First-principles data

Within r2SCAN, Ba2 H6 Os1 in No. 225 is found to have a total (electronic + ionic) dielectric constant of 10.6.
Within r2SCAN, Al1 La1 O3 in No. 74 (in the unit cell of YAlO3) is found to have a total (electronic + ionic) dielectric constant of 21.0. Experiment gives unstrained Al1 La1 O3 (phase not stated) a static permittivity of 25 (approximate).
Al1 Ga2 In2 P5 in No. 119 was studied in PBEsol, where its total (electronic + ionic) dielectric constant equals 12.8.
Within LDA, Cd1 F4 In2 in No. 139 (remark: doubtful) is found to have a total (electronic + ionic) dielectric constant of 19.9.
Within PBEsol, Al4As3Sb in P-4m2 (remark: doubtful) is found to have a total (electronic + ionic) dielectric constant of 12.2.
Within PBEsol, Ba1 Br1 Cl1 in No. 129 is found to have a total (electronic + ionic) dielectric constant of 7.9.
F1 Se1 Y1 in No. 186 was studied in PBEsol, where its total (electronic + ionic) dielectric constant equals 12.8.
Within PBEsol, Zn2GeO4 in Imma (remark: doubtful) is found to have a total (electronic + ionic) dielectric constant of 13.0. In experiments on Zn2GeO4 (R-3), the static permittivity is 7.02 (polycrystal, infrared dispersion analysis).